First-principles data

Within GGA-PBE, MgCo4Ge (No. 187) is found to have a volume of 12.1 A^3/atom.

Ga3BP4 (No. 160) was studied in DFT-LDA, where its volume equals 17.6 A^3/atom.

VZrHf2 (No. 44) (+0.5% (001) biaxial strain) was studied in PET-OMat-S (machine-learned potential), where its volume equals 20.6 A^3/atom.

Within GGA-PBEsol, Al8As7Sb (No. 6) is found to have a volume of 23.6 A^3/atom.

TaTiSi (No. 62) was studied in GGA-PBEsol, where its volume equals 15.9 A^3/atom.

Within MACE-MPA-0 (machine-learned potential), Sr2HfTiO6 (I4/m) (+1% biaxial strain in the (110) plane) is found to have a volume of 13.3 A^3/atom.

As measured, MgO (Fm-3m) has a volume of 9.34 Å³/atom (300 K, diffraction). MgO was studied in r2SCAN+D3(BJ), where its volume equals 9.1 A^3/atom.

Within CHGNet 0.3.0 (machine-learned potential), Hg-1223 (Cu3Ca2Ba2HgO8) (-0.75% (100) biaxial strain) is found to have a volume of 15.1 A^3/atom.

Cd2PI (No. 156) was studied in rev-vdW-DF2, where its volume equals 32.0 A^3/atom.

CuIrAs2I2 (No. 14) (at 2 GPa) was studied in DFT-LDA, where its volume equals 20.3 A^3/atom.

Al5CoMoTi (No. 123) (+0.5% uniaxial strain parallel to [100]) was studied in SevenNet-l3i5 (machine-learned potential), where its volume equals 14.8 A^3/atom.

AlGaO3 (No. 160) was studied in GGA-PBEsol, where its volume equals 10.8 A^3/atom.

AlGaFePd (No. 99) was studied in SevenNet-l3i5 (machine-learned potential), where its volume equals 13.2 A^3/atom.

Ba2Zr2V3O12 (R-3) was studied in GGA-PBEsol, where its volume equals 12.1 A^3/atom.

Within GGA-PBEsol, B5N3Sb2 (No. 160) is found to have a volume of 10.3 A^3/atom.

In experiments on Co (Fm-3m), the volume is 11.13 Å³/atom (diffraction). fcc Co (initial structure: Fmmm) was studied in PET-OMat-S (machine-learned potential), where its volume equals 10.9 A^3/atom.